{"compound": "Pt6AgZn", "space_group": "P4/mmm", "method": "GGA-PBEsol", "volume [Å³ per atom]": 15}
{"compound": "ScGaN2", "space_group": "P3m1", "system": "+2% biaxial strain in the (11-20) plane", "method": "LAK", "volume [Å³ per atom]": 14}
{"compound": "cubic La2O3", "space_group": "Ia-3", "method": "r²SCAN+D3(BJ)", "volume [Å³ per atom]": 18, "lab value": "volume = 18.62 Å³/atom (diffraction)"}
{"compound": "SnIn3Au4", "space_group": "Pmm2", "method": "r²SCAN+rVV10", "volume [Å³ per atom]": 21}
{"compound": "SnZrBa2S6", "space_group": "P4/mmm", "method": "MACE-MPA-0 (machine-learned potential)", "volume [Å³ per atom]": 26}
{"compound": "Al2CoIr", "space_group": "Fm-3m", "method": "SevenNet-0 (machine-learned potential)", "volume [Å³ per atom]": 13}
{"compound": "Re2Nb2S5Se3", "space_group": "P3m1", "method": "PBE+D3(BJ)", "volume [Å³ per atom]": 19}
{"compound": "NiLi", "space_group": "Pm-3m", "method": "LAK", "volume [Å³ per atom]": 11}
{"compound": "Mg2Pb3S4Se", "space_group": "R3m", "method": "GGA-PBE", "volume [Å³ per atom]": 24}
{"compound": "Ba2SbTaO6", "space_group": "Fm-3m", "system": "at 5 GPa", "method": "SevenNet-l3i5 (machine-learned potential)", "volume [Å³ per atom]": 15}
{"compound": "Ge5C3", "space_group": "P-43m", "method": "PW91", "volume [Å³ per atom]": 15}
{"compound": "CdCl2", "space_group": "Pnnm", "method": "LDA", "volume [Å³ per atom]": 23, "lab value": "CdCl2 (R-3m): volume = 24.94 Å³/atom (diffraction)"}
{"compound": "InSc4N5", "space_group": "R-3m", "system": "-1.6% biaxial strain in the (0001) plane", "method": "SevenNet-0 (machine-learned potential)", "volume [Å³ per atom]": 11}
{"compound": "β-quartz GeO2", "space_group": "P6222", "system": "at 8 GPa", "method": "GGA-PBEsol", "volume [Å³ per atom]": 15, "lab value": "GeO2 (P42/mnm) at ambient pressure: volume = 9.21 Å³/atom (diffraction)"}
{"compound": "Nb2CN", "space_group": "P4/mmm", "method": "PET-OMAD-S (machine-learned potential)", "volume [Å³ per atom]": 11}
{"compound": "H2TaNbO6", "space_group": "C2/c", "method": "GGA-PBE", "volume [Å³ per atom]": 13}
{"compound": "Si2CGe", "space_group": "P-4m2", "system": "+1% uniaxial strain along [110]", "method": "LAK", "volume [Å³ per atom]": 16}
{"compound": "TaAlBa2O6", "space_group": "P4/mmm", "method": "SevenNet-0 (machine-learned potential)", "volume [Å³ per atom]": 13}
{"compound": "KF", "space_group": "Fm-3m", "method": "PBEsol+D3(BJ)", "volume [Å³ per atom]": 18, "lab value": "volume = 19.11 Å³/atom (diffraction)"}
{"compound": "ZrHfS4", "space_group": "P-4m2", "method": "LDA", "volume [Å³ per atom]": 19}
{"compound": "AlCu2Co2", "space_group": "Imm2", "method": "PET-OMat-S (machine-learned potential)", "volume [Å³ per atom]": 12}
{"compound": "Pt4GeSi", "space_group": "C2/m", "method": "GGA-PBE", "volume [Å³ per atom]": 16}
{"compound": "In3AlGa2P6", "space_group": "P31m", "method": "SCAN", "volume [Å³ per atom]": 23}
{"compound": "TaNaOH3", "space_group": "P-1", "method": "PET-OMat-S (machine-learned potential)", "volume [Å³ per atom]": 12}